Calculated properties

In$_4$GaP$_4$Bi [R3m] / PET-MAD-S 1.6 (machine-learned potential) (remark: without LO-TO splitting) / highest zone-center phonon: 354 cm⁻¹
PdBaO$_3$ [P6$_3$mc] / MACE-MPA-0 (machine-learned potential) / volume: 16 Å³ per atom
Sn4Se3Te, sheet, +1.5% biaxial strain in its plane / GW (G0W0@r2SCAN) / calculated band gap: 2.3 eV
AlZnCo$_2$Ru$_2$Ti$_2$ [P$\bar{4}$m2] / DFT (PBEsol) / density of states within about 0.2 eV of the Fermi level: 0.744 states/eV per atom / shear modulus (Hill average): 93.42 GPa / Young's modulus (Hill average): 244.4 GPa / elastic constant C11: 340.9 GPa / elastic constant C12: 137.3 GPa / elastic constant C13: 157.9 GPa
Al$_5$CoTi$_2$ [P4/mmm], at 4.5 GPa / DFT (PBEsol) / lattice constant a: 5.449 Å / lattice constant c: 3.784 Å / density: 4.279 g/cm³ / mean distance to the nearest neighbour: 2.641 Å / shortest distance from Al to its first shell of neighbours: 2.592 Å / longest distance from Al to its first shell of neighbours: 2.857 Å
Cu$_3$CaSiGe$_3$O$_{12}$ [R$\bar{3}$] / PBE0 / magnetic moment: 0.1 μB per atom
PdFeS$_2$ [P$\bar{6}$m2] / r2SCAN meta-GGA / density: 5.886 g/cm³ / mean distance to the nearest neighbour: 2.282 Å / lattice constant a: 3.161 Å / lattice constant c: 7.380 Å / mean distance from the Fe site to its 6 nearest neighbours: 2.311 Å
WLiAgO$_4$ [I$\bar{4}$] / HSE06 hybrid DFT / volume: 16 Å³ per atom
Bi$_2$CdO$_6$ [P$\bar{3}$1m] / MACE-MPA-0 (machine-learned potential) / volume: 15 Å³ per atom; vs observed: Bi2CdO6 (P321): volume 13.93 Å³/atom (diffraction)
TaHf$_2$Cu$_6$As$_6$ [P$\bar{3}$1m], +3% biaxial strain in the (11-20) plane / r2SCAN meta-GGA / strain normal to the (11-20) plane: -2.822 %
ZnHg$_2$SeTe$_2$ [P3m1], at 2 GPa / r2SCAN meta-GGA / reflectance at 589 nm: 33.32 % / refractive index at 589 nm: 3.458 / refractive index at 193 nm: 1.719 / extinction coefficient at 193 nm: 2.187
TaWNb2Si4P4 [I4mm] / DFT (PBEsol) / volume: 15 Å³ per atom
CaZrNb2O8 [I-4m2], +1.5% shear strain between [110] and [001] / DFT (PBEsol) / median energy of the optical transitions: 7.426 eV / energy relative to the unstrained cell: 0.239 meV/atom / shear stress: 0.376 GPa
arsenic trichloride [R$\bar{3}$], at 2 GPa / GW (G0W0@PBE) / calculated band gap: 5.6 eV
Ta8Nb3 [C2/m] / SevenNet-l3i5 (machine-learned potential) / volume: 18 Å³ per atom
Sn$_6$Ag$_2$AuPd [P2] / DFT (PBEsol) / volume: 23 Å³ per atom
ZrCaSeO$_6$ [P312], +0.8% biaxial strain in the (11-20) plane / r2SCAN meta-GGA / electron effective mass: 0.58 electron masses
In$_2$IrBa [Cmcm], at 2 GPa / r2SCAN meta-GGA / volume: 25 Å³ per atom; vs observed: In2IrBa (Cmcm) at ambient pressure: volume 25.71 Å³/atom (diffraction)
Al6AsSb5 [Pmm2] / DFT (PBEsol) / formation energy: -0.2 eV per atom
I$_2$Br [C2], +0.5% uniaxial strain along [100] / DFT-LDA / calculated band gap: 1.0 eV
Pt$_4$Ti$_2$HfSb$_4$ [Aem2] / OFR2 (remark: doubtful: it includes the strain energy of another functional's geometry) / energy relative to the I-42m order: -3.747 meV/atom
C$_6$H$_6$O$_4$ [P2$_1$] / RS-DDH / calculated band gap: 6.8 eV
Zn2Sb2O7 [C2/m], +2.4% uniaxial strain along [001] / AK13 / electron effective mass: 0.38 electron masses
ordered Hf$_{0.5}$Ti$_{2.5}$C$_2$ [P3m1] / DFT (PBEsol) / volume: 12 Å³ per atom